First-principles data

Calculations on In2NAs [P3m1, #156] with PBEsol yield a crystal density of 6.218 g/cm3, a ⟨dNN⟩ of 2.290 angstrom, a unit-cell parameter a of 3.865 angstrom, a lattice parameter c of 6.577 angstrom and an average In nearest-neighbor distance of 2.229 angstrom. With LDA, we obtain for WO3 [P4/nmm] an average volume per atom of 13.6 Å3/atom. In experiments on WO3 (P4/nmm), the volume is 13.83 Å³/atom (diffraction). With r2SCAN, we obtain for PdPtTe2SeS [Pm, #6] (2/2 superlattice) (remark: doubtful: it includes the strain energy of another functional's geometry) an E_form of -0.33 eV per atom. With r2SCAN, we obtain for SnTiBiLiO6 [R3, #146] (1/1 superlattice) an E_form of -2.16 eV per atom. Calculations on vacancy-ordered double perovskite WCs2Cl6 with MACE-MPA-0 (machine-learned potential) yield an average volume per atom of 33.8 Å3/atom. When it is measured, the volume is 29.87 Å³/atom (293 K, diffraction). With PBEsol, we obtain for Cd3STeSe [Pmm2] (2 + 2 superlattice) a crystal density of 5.522 g/cm3, a ⟨dNN⟩ of 2.595 angstrom, a unit-cell parameter a of 4.351 angstrom, a length of lattice vector b of 13.06 angstrom, a lattice parameter c of 12.19 angstrom and a mean bond length at the Se site for 4-fold coordination of 2.651 angstrom. With PET-OMAD-S (machine-learned potential), we obtain for TaMoW6 [R-3m] (2 + 2 superlattice) an average volume per atom of 15.9 Å3/atom. Calculations on Ga4N2AsP [Pm, #6] (1/1 superlattice) with PET-OMAD-S (machine-learned potential) yield an average volume per atom of 15.7 Å3/atom. Calculations on ordered Ba0.5Sr0.5TiO3 [P4mm, #99] (1/1 superlattice) with rigid-ion Morse (force field) (remark: doubtful) yield an average volume per atom of 12.4 Å3/atom. Calculations on CsKAl2F8 [P-4m2] (2 + 2 superlattice) with PET-MAD-S 1.6 (machine-learned potential) yield an E_form of -3.54 eV per atom. Calculations on YAgF4 [R-3m, #166] with SevenNet-l3i5+D3(BJ) (machine-learned potential) yield a stiffness matrix element C44 of 13.95 GPa and a maximum zone-centre vibrational frequency of the computational cell of 426.2 cm⁻¹. With PBE, we obtain for HfZrMo2N4 [P-6m2] (1 + 1 superlattice) an average volume per atom of 11.1 Å3/atom. With PBE, we obtain for a nanosheet of WS2 an E_vac − E_VBM of 5.57 eV. With vdW-DF-C09, we obtain for ordered In0.5Al0.5As [Pmc21, #26] a harmonic mean of the directional hole effective masses of 0.160 mₑ. With r2SCAN, we obtain for MoN [P63/mmc] a calculated E_gap of 0.00 eV. Experiment gives MoN (P63mc) a band gap of 0 eV (a metal, no gap). With MACE-MPA-0 (machine-learned potential), we obtain for CoNiPtCu3 [P3m1] (1 + 1 superlattice) a compression modulus of 166 GPa. Calculations on ordered ZrSTe0.5Se0.5 [P3m1, #156] with PBEsol (remark: doubtful: it includes the strain energy of another functional's geometry) yield an E_form of -1.35 eV per atom. With PBEsol, we obtain for SrZnF4 [P4/mmm] an E_form of -2.97 eV per atom. Calculations on a nanosheet of MnS2 with PET-OMat-S (machine-learned potential) (remark: not the ground state; doubtful: it includes the strain energy of another functional's geometry) yield an E_form of -0.59 eV per atom. With PBEsol, we obtain for MoReW6 [P2/m, #10] (2/2 superlattice) a mean bond length at the Re site for 8-fold coordination of 2.719 angstrom and a mean bond length at the Mo site for 8-fold coordination of 2.724 angstrom. With PBEsol, we obtain for ordered Hf0.5Ti0.5O2 [P-4m2, #115] an average volume per atom of 10.2 Å3/atom. With PBEsol, we obtain for NiCoSi4 [R-3m, #166] an average volume per atom of 12.6 Å3/atom. Calculations on a sheet of In2SeS with PBE+D3(BJ) yield an E_form of -0.46 eV per atom. Calculations on Al3PSb2 [Imm2] with PBEsol yield an electron effective mass m* of 0.36 mₑ.